Calculated properties

| crystal | space group | system | lab value | theory | remark | result |
|---|---|---|---|---|---|---|
| Ga₄AlAsSb₄ | No. 8 | - | - | DFT (LDA) | doubtful: the gap is so narrow that the bands may be inverted | effective mass of electrons 0.02 mₑ |
| Hf₄ZrTa₅Si₆ | No. 143 | - | - | DFT (LDA) | - | D(E) averaged from about 0.4 eV below to about 0.4 eV above EF 0.678 states/eV per atom |
| CdI2-type iron(II) bromide | No. 164 | using the CoBr₂ cell parameters | unstrained FeBr2 (P-3m1): saturation moment per atom = 1.416 μB (in a saturating field, 4.2 K, magnetization above the metamagnetic transition at 3.15 T) | rev-vdW-DF2 | - | total magnetic moment per atom 1.33 μ_B/atom |
| monoclinic double perovskite Lu₂MnNiO₆ | - | - | - | PBE+U | - | enthalpy of formation -2.90 eV per atom |
| Mg₂AuIn | No. 25 | +2% equibiaxial strain in (010) | - | WC | - | D(E) averaged from about 0.2 eV below to about 0.2 eV above EF 0.337 states/eV per atom; avg. Fermi velocity vF 10.14 10⁵ m/s |
| SrPbNd₄O₈ | No. 38 | +3% equibiaxial strain in (010) | - | hybrid DFT (HSE06) | - | maximum site-projected spin moment 2.897 Bohr magnetons |
| HgZnSeTe | No. 160 | uniaxially strained by +2% along [112̄0], zero transverse strain | - | hybrid DFT (HSE06) | doubtful: it includes the strain energy of another functional's geometry | elastic strain energy 6.778 meV per atom |
| LiCoSc₂ | No. 225 | - | - | WC | doubtful: differences from other cells or methods may come from unequal k-meshes, smearings or other settings; without LO-TO splitting | highest-frequency Γ mode without LO–TO splitting 418 cm⁻¹ |
| Tl₂Y₂S₃O | No. 6 | - | - | DFT (r2SCAN) | - | computed electronic band gap 1.70 eV |
| Ga₃AsSb₂ | No. 119 | - | - | MACE-MPA-0 (machine-learned potential) | - | elastic stiffness coefficient c44 38.07 GPa |
| Co₃PdSi₄ | No. 146 | - | - | DFT-PBE | doubtful: it includes the strain energy of another functional's geometry | enthalpy of formation -0.41 eV per atom |
| Zr2Ni | I4/mcm | - | band gap = 0 eV (a metal, no gap) | DFT-PBE | - | computed electronic band gap 0.00 eV |